DFT results

1. MgZnGe2O6 (space group R3): HSE06@PBE theoretical bandgap 4.9 eV
2. CaSnF2I2 (space group P4mm), two-dimensional (2D) nanosheet, number of layers: 2: GLLB-SC theoretical bandgap 3.1 eV
3. MgScPtSi (10-10) (space group P63mc), film 7.5 angstroms in thickness: DFT (LDA) theoretical bandgap 0.0 eV
4. InGaS3 (11-20) (space group R3c), film 9.5 angstroms in thickness: HSE06@PBE theoretical bandgap 1.9 eV [lab value: bulk InGaS3 (P61): band gap 2.73 eV (imaging spectroscopic ellipsometry)]
5. diantimony triselenide (space group Pnma), two-dimensional (2D) nanosheet, number of layers: 2: PBE+D3(BJ) theoretical bandgap 0.7 eV [lab value: bulk Sb2Se3 (Pnma): band gap 1.2 eV (300 K)]
6. zinc-blende InAs (space group F-43m): HSEsol theoretical bandgap 0.4 eV [lab value: band gap 0.35 eV (298 K)]
7. β-Ge3N4 (space group P63/m): HSE06+D3(BJ) theoretical bandgap 3.2 eV
8. CaBe2As2 (11-20) (space group P-3m1), film 9.5 angstroms in thickness: DFT (LDA) theoretical bandgap 0.9 eV
9. IrPt, (010) surface slab, ~8 Å thick, outermost Ir replaced by Ag: DFT-PBEsol theoretical bandgap 0.0 eV
10. TaMoS2Te2 (space group Cm), two-dimensional (2D) nanosheet, layer number N = 1: PBE+D3(BJ) theoretical bandgap 0.0 eV
11. In2Al2PAs3 (space group Cm): HSE06@PBE theoretical bandgap 1.6 eV
12. Al2InB3Sb6 (space group Cm): AM05 theoretical bandgap 0.0 eV
13. TeO2 (space group P43212), (001) surface, 9.3 Å film: PBE+D3 theoretical bandgap 2.5 eV [lab value: bulk TeO2 (α, P41212): optical gap 3.75 eV]
14. MgIn5 (space group P-62m), (10-10) surface, 5.0 Å film: DFT-PBE theoretical bandgap 0.0 eV
15. AlB2N2P (space group Imm2), (100) surface, 7.7 Å film: DFT-PBEsol theoretical bandgap 0.0 eV
16. BiSbSeTe2 (space group R3m): DFT-HSE06 theoretical bandgap 0.5 eV